| compound | space group | case | functional | result | measured |
|---|---|---|---|---|---|
| S (sulphur) | Pm3̄m | at p = 1.5 GPa | r2SCAN-L | D(E) averaged from about 0.2 eV below to about 0.2 eV above EF 0.474 states/eV per atom | - |
| rhombohedral BiFeO3 | R3c | - | HSE06 | theoretical smallest direct gap 3.566 eV; highest spin moment of any atom 4.065 Bohr magnetons | ordered moment 4.11 μB (rhombohedrally distorted perovskite, single crystal, for Fe) |